Formula & Space group & System & Theory & Remark & Result & lab value \\
\hline
R-phase BiFeO$_{3}$ & - & (11-20) plane strained biaxially by +2% & DFT-r2SCAN & - & magnetization M 0.00 μ_B/atom & BiFeO3 (perovskite): saturation moment per atom = 0.01 μB (in a saturating field, 5 K, weak ferromagnetism of canted antiferromagnet, epitaxial film, SQUID magnetometry) \\
ScIrFeB$_{2}$ & I-4m2, No. 119 & - & DFT-HSE06 & - & wavenumber of the lowest-lying optical phonon at the Brillouin zone centre (negative if imaginary) 170.7 cm⁻¹ & - \\
Ru$_{3}$Ga & Fm-3m, No. 225 & same cell size and shape as Co$_{3}$Ga & DFT-r2SCAN & doubtful & average DOS within approximately ±0.2 eV of the Fermi level 1.008 states/eV per atom & - \\
AlB$_{5}$N$_{5}$P & P-6m2, No. 187 & - & rev-vdW-DF2 & - & average volume per atom 12.3 Å^3/atom & - \\
Ga$_{2}$SiO$_{5}$ & Cmcm, No. 63 & - & DFT-PBEsol & - & average volume per atom 10.1 Å^3/atom & - \\
cyclododecasulfur (S) & - & - & PET-OMat-S+D3(BJ) (machine-learned potential) & - & average volume per atom 25.1 Å^3/atom & volume = 26.05 Å³/atom (diffraction) \\
NbVBr$_{6}$ & P-31m, No. 162 & - & rev-vdW-DF2 & - & ΔH$_{f}$ -1.15 eV/atom & - \\
Zn$_{2}$MoO$_{5}$ & C2, No. 5 & - & DFT-r2SCAN & - & ΔH$_{f}$ -1.80 eV/atom & - \\
ordered Mg$_{0.5}$Zn$_{1.5}$La & P4/mmm, No. 123 & +3% [110]/[001] shear strain & r2SCAN+SOC & - & average DOS within approximately ±0.2 eV of the Fermi level 0.761 states/eV per atom; strain energy E$_{s}$ 1.951 meV/atom; shear stress 0.909 GPa & - \\
CdPb2O2Cl2 & C2/m & - & r2SCAN+rVV10 & - & average volume per atom 21.5 Å^3/atom & - \\
VSnO$_{4}$ & I4$_{1}$md, No. 109 & parallel magnetic moments & PBEsol+U & - & largest local spin magnetic moment μ$_{spin}$ 0.996 μ_B & - \\
Mg$_{3}$BN$_{3}$ & P4/mmm, No. 123 & - & DFT-PBEsol & doubtful: the gap is so narrow that the bands may be inverted & electron effective mass m* 0.24 mₑ & - \\
ZrSn$_{2}$S$_{3}$Se$_{3}$ & Cm, No. 8 & - & HSE06+D3(BJ) & - & calculated band-gap energy 1.04 eV & - \\
MnSe & P6$_{3}$/mmc, No. 194 & ↑↓↑↓ spin order & DFT-HSE06 & doubtful: the result may owe much to the strain of another method's geometry & energy relative to the ferromagnetically initialized state -285.2 meV per Mn atom & - \\
PdCuZn$_{4}$ & C2/m, No. 12 & - & BEEF-vdW & - & average DOS within approximately ±0.2 eV of the Fermi level 0.284 states/eV per atom & - \\
Ta$_{4}$VMn$_{5}$ & P4/mmm, No. 123 & - & PET-OMat-S (machine-learned potential) & - & elastic modulus C$_{44}$ 78.51 GPa; Voigt-Reuss-Hill Poisson ratio ν$_{VRH}$ 0.302; polycrystalline longitudinal sound velocity 5.386 km s⁻¹; aggregate shear-wave velocity V$_{S}$ 2.866 km s⁻¹; Debye characteristic temperature from elastic data 396.5 K & - \\
MnCoTiSi$_{2}$ & I-4m2, No. 119 & - & DFT-r2SCAN & doubtful & K$_{0}$ 141 GPa & - \\
Pt$_{5}$SSe$_{8}$Te & P3m1, No. 156 & under biaxial strain of +2% in the (0001) plane, other dimensions fixed & DFT (LDA) & doubtful & average DOS within approximately ±0.4 eV of the Fermi level 0.322 states/eV per atom & - \\
Ti$_{5}$Co$_{4}$Al & P4/mmm, No. 123 & - & EAM (force field) & doubtful: it relaxed to a cell whose proportions differ from the given one's by over 8% & elastic modulus C$_{44}$ 70.73 GPa; Voigt-Reuss-Hill Poisson ratio ν$_{VRH}$ 0.352; polycrystalline longitudinal sound velocity 5.506 km s⁻¹; aggregate shear-wave velocity V$_{S}$ 2.627 km s⁻¹; Debye characteristic temperature from elastic data 358.3 K & - \\
Ag3AsO4 & P-43n & - & DFT-HSE06 & doubtful & calculated band-gap energy 1.20 eV & band gap = 1.6 eV (powder) \\
GeIBr & C2/m, No. 12 & - & rev-vdW-DF2 & - & hole conductivity effective mass (directional harmonic mean) 0.699 mₑ & - \\
Ca$_{2}$ZnSn & Fm-3m, No. 225 & - & WC & - & average volume per atom 25.5 Å^3/atom & - \\
Hf4RuRh & P4/mmm & - & WC & - & average DOS within approximately ±0.2 eV of the Fermi level 0.737 states/eV per atom & - \\
C8H5ClN4 & P-1 & at 3 GPa & HISS & - & calculated minimum direct band gap 3.831 eV; hole conductivity effective mass (directional harmonic mean) 1.154 mₑ & - \\